Q: What does r2SCAN0 give for Cd4ZnSeTe4 [I-4m2] (under biaxial strain of -2.25% in the (001) plane)?
A: The calculated VBM–CBM gap is 2.35 eV.

Q: What does DFT-HSE06 give for wolframite-type NiMoO4 [P2/c] (+2.4% uniaxial strain along [100]) (remark: not the ground state)?
A: The calculated VBM–CBM gap is 3.17 eV.
In experiments on unstrained NiMoO4 (P2/c), the band gap is 1.7 eV (polycrystal, 295 K, optical reflectance edge).

Task: estimate the DD-r2SCANH result for ScGaN2 [P3m1] (uniaxial strain ∥ [1-100]: -4.5%, transverse dimensions constant).
Answer: calculated VBM–CBM gap 3.87 eV

Task: estimate the PBEsol0 result for MgZrN2 [R-3m].
Answer: calculated VBM–CBM gap 2.67 eV

Task: estimate the evGW0@r2SCAN result for ScSn2NbO6 [Amm2].
Answer: calculated VBM–CBM gap 4.01 eV

Q: What does DD-RSH-CAM give for YLiO2 [R-3m]?
A: The calculated VBM–CBM gap is 6.49 eV.

Q: What does M08-SO give for Cs2AgAlCl6 [Fm-3m] (lattice parameters set to Cs2KAlCl6 values)?
A: The calculated VBM–CBM gap is 6.51 eV.

Q: What does DFT (LDA) give for InGa2NAs2 [Imm2]?
A: The calculated VBM–CBM gap is 0.00 eV.

Q: What does DFT-HSE06 give for LiTiPtAl [F-43m] (on the lattice of LiTiPtIn)?
A: The calculated VBM–CBM gap is 1.46 eV.

Q: What does DFT-PBEsol give for CsLiPdF6 [P312]?
A: The calculated VBM–CBM gap is 2.26 eV.

Q: What does DFT-r2SCAN give for BaHfBi2 [R-3m] (under biaxial strain of -1% in the (0001) plane)?
A: The calculated VBM–CBM gap is 0.00 eV.

Q: What does GW (G0W0 from HSE06) give for BaBO3 [P1] (1.5 GPa)?
A: The calculated VBM–CBM gap is 6.14 eV.

Task: estimate the WC result for Y6O [P-31m] (on the lattice of Sc6O).
Answer: calculated VBM–CBM gap 0.00 eV

Q: What does DSH give for strontium thioaluminate [I422] (under biaxial strain of -1.6% in the (110) plane)?
A: The calculated VBM–CBM gap is 5.83 eV.

Q: What does DFT-HSE06 give for Pb4CdSe5 [I4/m]?
A: The calculated VBM–CBM gap is 1.19 eV.

Task: estimate the DFT-r2SCAN result for HfTa2W3C6 [P4mm] (lattice parameters set to HfTa2Nb3C6 values).
Answer: calculated VBM–CBM gap 0.00 eV

Task: estimate the DFT-HSE06 result for La2Au3Si [Pmm2].
Answer: calculated VBM–CBM gap 0.00 eV

Task: estimate the DFT-HSE06 result for YAgSeS [P3m1] (under biaxial strain of +0.5% in the (0001) plane).
Answer: calculated VBM–CBM gap 2.66 eV

Task: estimate the DFT (LDA) result for Mg3HgSe4 [P-43m].
Answer: calculated VBM–CBM gap 1.17 eV

Task: estimate the DFT-HSE06 result for InAlBi2 [Pmmn].
Answer: calculated VBM–CBM gap 0.00 eV

Q: What does DFT-r2SCAN give for B2PSb [Pmc21]?
A: The calculated VBM–CBM gap is 0.46 eV.

Task: estimate the MS-B86bl result for Sc2CuAgSe4 [Cm].
Answer: calculated VBM–CBM gap 1.18 eV

Q: What does DFT-HSE06 give for anatase-type tin dioxide?
A: The calculated VBM–CBM gap is 3.34 eV.
As measured, SnO2 (phase not stated) has a band gap of 3.6 eV (macroscopic bulk).

Q: What does HSE12s give for Cu6Ga2N [Fm-3m]?
A: The calculated VBM–CBM gap is 0.00 eV.